1. delafossite AgInO2, +3% biaxial strain in the (0001) plane: PBEsol shear modulus (VRH average) 30.72 GPa, Young's modulus E in the Hill approximation 84.10 GPa, C11 147.7 GPa, C12 58.66 GPa, C13 80.20 GPa
2. Li3Au (Fm-3m, no. 225), -1.5% uniaxial strain along [001]: SCAN volume 14.8 Å3/atom; vs observed: unstrained Li3Au (Fm-3m): volume = 15.64 Å³/atom (diffraction)
3. BGaP2 (P-4m2, no. 115): PBEsol shear modulus (VRH average) 83.85 GPa, Young's modulus E in the Hill approximation 203.4 GPa, C11 235.6 GPa, C12 35.16 GPa, C13 73.40 GPa
4. W2TaC3 (P-6m2): PBEsol near-Fermi-level density of states (DOS, window half-width ≈ 0.2 eV) 0.349 states/eV per atom, shear modulus (VRH average) 237.7 GPa, Young's modulus E in the Hill approximation 587.7 GPa, C11 646.0 GPa, C12 237.9 GPa, C13 171.0 GPa